TiSiO4 (space group F-43m) by DFT-LDA -> V/N 20 Å^3/atom
ordered CuIn0.5Al0.5O2 (space group P-6m2, No. 187) by MACE-MPA-0 (machine-learned potential) -> V/N 12 Å^3/atom
C3 Ge2 Sn5 (space group R3m, No. 160) by DFT (PBEsol) -> V/N 20 Å^3/atom
A15 trivanadium silicide (space group Pm-3n, No. 223), +1.5% biaxial strain in the (001) plane by SevenNet-0 (machine-learned potential) -> V/N 13 Å^3/atom [experiment: unstrained V3Si (Pm-3n): volume = 13.24 Å³/atom (diffraction)]
Bi1 Cl12 Cs4 Ta1 (space group R-3m, No. 166) by DFT (PBE) -> V/N 37 Å^3/atom
ordered Sn0.75Si0.25O2 (space group Cmmm, No. 65) by DFT (PBE) -> V/N 11 Å^3/atom
Al2 As1 In1 P4 (space group P3m1, No. 156) by DFT (PBEsol) -> V/N 22 Å^3/atom
Ge2 O6 Pb1 Sr1 (space group P4/mmm, No. 123) by SevenNet-0 (machine-learned potential) -> V/N 12 Å^3/atom
Pd (space group Fm-3m), +2% biaxial strain in the (001) plane by GFN1-xTB (tight binding) -> V/N 16 Å^3/atom [experiment: unstrained Pd (Fm-3m): volume = 14.71 Å³/atom (diffraction)]
O4 Ti1 W1 (space group Cmmm, No. 65) by MACE-MPA-0 (machine-learned potential) (remark: doubtful: it relaxed to a cell whose proportions differ from the given one's by over 8%) -> V/N 12 Å^3/atom
scheelite-type strontium tungstate, +2.4% uniaxial strain along [001] by DFT (PBEsol) -> V/N 15 Å^3/atom
alpha-aluminum phosphate, +1.5% uniaxial strain along [11-20] by CHGNet 0.3.0 (machine-learned potential) -> V/N 14 Å^3/atom [experiment: unstrained AlPO4 (P3121): volume = 12.86 Å³/atom (diffraction)]